{"formula": "SnTe2", "sg": "Fd-3m", "xc": "r2SCAN", "density of states within about 0.4 eV of the Fermi level [states/eV per atom]": 0.548}
{"formula": "NiTiO3", "sg": "R3c", "measured": "NiTiO3 (R-3): ordered moment 2.25 μB (powder, for Ni, neutron diffraction)", "xc": "r2SCAN", "largest spin moment on one atom [μB]": 1.599}
{"formula": "WS2", "case": "2D form, biaxially strained in plane by +2%", "xc": "PBE", "remark": "without LO-TO splitting", "highest zone-center phonon frequency [cm⁻¹]": 416}
{"formula": "HfZrCN", "sg": "P2/m", "case": "ε = -1.5% along [001], all other strain components zero", "xc": "rev-vdW-DF2", "density of states within about 0.2 eV of the Fermi level [states/eV per atom]": 0.248, "energy relative to the unstrained cell [meV/atom]": 4.460, "uniaxial stress, positive in tension [GPa]": -7.688}
{"formula": "PbZnSTe", "sg": "P4/mmm", "xc": "r2SCAN", "computed band gap [eV]": 0.00}
{"formula": "SnSiGe2", "sg": "R-3m", "xc": "PBE", "volume [Å³ per atom]": 25.9}
{"formula": "Heusler compound CrRu2Si", "xc": "r2SCAN", "remark": "not the ground state", "net magnetic moment [μB per atom]": 0.50}
{"formula": "Mo3Ir3Ge2Si", "sg": "P-6", "case": "on the lattice of Mo3Co3Ge2Si", "xc": "PBE", "density of states within about 0.2 eV of the Fermi level [states/eV per atom]": 0.809}
{"formula": "Ti2NbTa2C5", "sg": "R3m", "xc": "WC", "density of states within about 0.2 eV of the Fermi level [states/eV per atom]": 0.310}
{"formula": "ZrRuSi", "sg": "P-62m", "case": "biaxial ε∥ = +1%, (11-20) plane", "xc": "AM05", "density of states within about 0.2 eV of the Fermi level [states/eV per atom]": 0.459}
{"formula": "SnSi7", "sg": "P-43m", "case": "at the lattice parameters of Si7Ge", "xc": "PET-OMat-S (machine-learned potential)", "longitudinal speed of sound in a polycrystal [km/s]": 7.246, "transverse speed of sound in a polycrystal [km/s]": 3.971, "elastic Debye temperature [K]": 479.6}
{"formula": "CoNiSn2", "sg": "P-3m1", "xc": "MACE-MPA-0 (machine-learned potential)", "volume [Å³ per atom]": 17.4}
{"formula": "LiIn3O2", "sg": "R-3m", "xc": "LDA", "formation energy [eV per atom]": -0.90}
{"formula": "W2Mo2Ge3Si5", "sg": "Pm", "xc": "PBEsol", "density of states within about 0.4 eV of the Fermi level [states/eV per atom]": 0.174}
{"formula": "Ba3SnS5", "sg": "I4/mcm", "case": "biaxial ε∥ = +3%, (001) plane", "xc": "PBEsol", "hole mass (harmonic mean over directions) [m_e]": 0.713, "energy relative to the unstrained cell [meV/atom]": 7.349, "mean in-plane stress, positive in tension [GPa]": 1.372}
{"formula": "Hf3Zr4C2N5", "sg": "I4mm", "case": "+1.6% (001) biaxial strain, out-of-plane dimension fixed", "xc": "PBEsol", "computed band gap [eV]": 0.00}
{"formula": "Co5Pt3Pd2", "sg": "P2/m", "case": "AFM, alternating (010) planes", "xc": "LDA (VWN)", "density of states within about 0.4 eV of the Fermi level [states/eV per atom]": 1.685, "largest spin moment on one atom [μB]": 1.621}
{"formula": "CdPbBi2", "sg": "P-4m2", "xc": "PBE", "volume [Å³ per atom]": 31.4}
{"formula": "Sc2InHf2N5", "sg": "R-3m", "xc": "CHGNet 0.3.0 (machine-learned potential)", "volume [Å³ per atom]": 13.5}
{"formula": "CuPt-ordered InGaSb2", "sg": "R3m", "xc": "r2SCAN", "lowest optical phonon at the zone centre (negative if imaginary) [cm⁻¹]": 40.33}
{"formula": "BiSbSe3", "sg": "R3m", "xc": "r2SCAN", "volume [Å³ per atom]": 27.2}
{"formula": "Hg4SbB3O10", "sg": "Cm", "xc": "PBE", "mean electron effective mass [electron masses]": 1.12}
{"formula": "CoFe", "sg": "Cmmm", "case": "ε_[001] = +0.75%, uniaxial", "xc": "PBEsol", "longest distance from Fe to its first shell of neighbours [Å]": 2.434, "mean transverse strain [%]": -0.225}
{"formula": "MnZnO2", "sg": "Cm", "xc": "PBEsol", "net magnetic moment [μB per atom]": 0.00}
{"formula": "Ti3MoSi3Ge", "sg": "Pm", "case": "biaxial ε∥ = +1%, (001) plane", "xc": "PET-MAD-S 1.6 (machine-learned potential)", "volume [Å³ per atom]": 15.3}
{"formula": "In4Al2P3As3", "sg": "P3m1", "xc": "SevenNet-l3i5 (machine-learned potential)", "formation energy [eV per atom]": -0.31}
{"formula": "SnGe3SSe3", "sg": "Pm", "case": "at a pressure of 1 GPa", "xc": "rev-vdW-DF2", "volume [Å³ per atom]": 23.1}
{"formula": "Hf2Zr2C3N", "sg": "R3m", "xc": "LDA", "lattice constant a [Å]": 3.247, "lattice constant c [Å]": 31.74, "density [g/cm³]": 10.13, "mean distance to the nearest neighbour [Å]": 2.270}
{"formula": "Ag2CuIn", "sg": "P3m1", "xc": "r2SCAN+rVV10", "density of states within about 0.2 eV of the Fermi level [states/eV per atom]": 0.275, "mean Fermi velocity [10⁵ m/s]": 10.82}
{"formula": "cubic spinel CdIn2O4", "case": "biaxial ε∥ = +1.5%, (110) plane", "xc": "PBE", "remark": "doubtful", "hole mass (harmonic mean over directions) [m_e]": 2.752}
{"formula": "TiGeSi", "sg": "F222", "xc": "PBE", "lattice constant a [Å]": 4.940, "lattice constant b [Å]": 8.462, "lattice constant c [Å]": 8.705, "density [g/cm³]": 5.424, "mean distance to the nearest neighbour [Å]": 2.599}
{"formula": "B20 NiSi", "case": "ε = +2.4% along [001], all other strain components zero", "xc": "optB88-vdW", "density of states within about 0.2 eV of the Fermi level [states/eV per atom]": 0.337}